| Formula | Symmetry | Case | Method | Remark | Result | measured |
|---|---|---|---|---|---|---|
| orthorhombic W2Ti2C3 | #44 | - | PET-OMat-S (machine-learned potential) | - | ΔHf -0.5 eV atom⁻¹ | - |
| monoclinic Ag2CuRbTeSe | #8 | - | LDA | - | ΔHf -0.3 eV atom⁻¹ | - |
| tetragonal SnAgPd2 | #123 | - | vdW-DF3-opt2 | - | V/N 17 A^3/atom | - |
| orthorhombic Ta2ZrC2 | #71 | - | r²SCAN | - | V/N 14 A^3/atom | - |
| rhombohedral FeInLa2O6 | #148 | - | SevenNet-0+D3(BJ) (machine-learned potential) | not the ground state; without LO-TO splitting | highest-frequency Γ mode without LO–TO splitting 626 1/cm | - |
| ScAlN2 | P4/mmm | +3.6% biaxial strain in the (001) plane | GGA-PBEsol | without LO-TO splitting | highest-frequency Γ mode without LO–TO splitting 656 1/cm | - |
| tetragonal CuSiP2 | #115 | - | PET-OMat-S (machine-learned potential) | - | elastic stiffness coefficient c44 56.89 GPa; Poisson's ratio νH in the Hill approximation 0.311; longitudinal wave velocity of the polycrystalline aggregate 6.389 km/s; transverse sound velocity vt of the polycrystalline aggregate 3.348 km/s; Debye temperature from elastic constants 425.9 K | - |
| orthorhombic Cu2SiO3 | #36 | (100) biaxial strain, ε∥ = +1.6%, ε⊥ = 0 | HSE06+D3(BJ) | without LO-TO splitting | highest-frequency Γ mode without LO–TO splitting 1115 1/cm | - |
| CuAu-ordered silver indium selenide | - | - | GGA-PBEsol | - | elastic stiffness coefficient c44 20.22 GPa; Poisson's ratio νH in the Hill approximation 0.379; longitudinal wave velocity of the polycrystalline aggregate 3.561 km/s; transverse sound velocity vt of the polycrystalline aggregate 1.571 km/s; Debye temperature from elastic constants 175.4 K | AgInSe2 (chalcopyrite, I-42d): Debye temperature = 138 K (single crystal); AgInSe2 (tetragonal chalcopyrite, I-42d): longitudinal speed of sound = 3.296 km/s (ceramic, ultrasonic resonance interference), transverse speed of sound = 1.515 km/s (ceramic, ultrasonic resonance interference) |
| orthorhombic Ni5Ta | #65 | - | PET-OMat-S (machine-learned potential) | - | ΔHf -0.2 eV atom⁻¹ | - |
| trigonal MoW3S3Se5 | #156 | 4.5 GPa | r2SCAN+rVV10 | - | V/N 18 A^3/atom | - |
| rhombohedral Na2SiSO6 | #146 | - | GGA-PBEsol | - | ΔHf -1.8 eV atom⁻¹ | - |